{"formula": "K2SnH6", "sg": "Fm-3m", "xc": "DFT (r2SCAN)", "formation enthalpy [eV atom⁻¹]": -0.05}
{"formula": "Sc2SnSe", "sg": "R-3m", "xc": "DFT-PBEsol", "remark": "without LO-TO splitting", "top zone-centre optical mode [cm-1]": 290}
{"formula": "Cs2KCo3Se6", "sg": "C2/m", "case": "-2.4% biaxial strain in the (100) plane", "xc": "hybrid DFT (HSE06)", "calculated band-gap energy [eV]": 1.44}
{"formula": "D019 WCo3", "sg": "P63/mmc", "case": "-1% uniaxial strain along [0001]", "xc": "DFT (r2SCAN)", "lattice parameter a [Å]": 5.062, "cell length c [Å]": 4.068, "crystallographic density D_x [g cm⁻³]": 13.27, "mean nearest-neighbour (NN) spacing [Å]": 2.483, "minimum first-shell distance around W [Å]": 2.526, "largest W–ligand distance in the first coordination shell [Å]": 2.531, "experimental value": "unstrained WCo3 (hP8, P63/mmc): a = 5.13 Å"}
{"formula": "Ni4CuAgAl6", "sg": "C2/m", "xc": "r²SCAN+rVV10", "formation enthalpy [eV atom⁻¹]": -0.46}
{"formula": "VAg2", "sg": "P6/mmm", "xc": "MS2", "remark": "not the ground state; doubtful: it includes the strain energy of another functional's geometry", "formation enthalpy [eV atom⁻¹]": 0.41}
{"formula": "ZnHOF", "sg": "Pmn21", "xc": "r²SCAN+D3(BJ)-ATM", "cell volume per atom [Å^3/atom]": 8.9, "experimental value": "ZnHOF (Pnma): volume = 9.38 Å³/atom (diffraction)"}
{"formula": "BaTa2As2O11", "sg": "R-3m", "xc": "DFT-PBEsol", "Hill shear modulus [GPa]": 47.49, "Hill-averaged Young's modulus [GPa]": 119.0, "elastic constant C11 [GPa]": 185.9, "elastic constant C12 [GPa]": 76.64, "elastic constant C13 [GPa]": 38.54}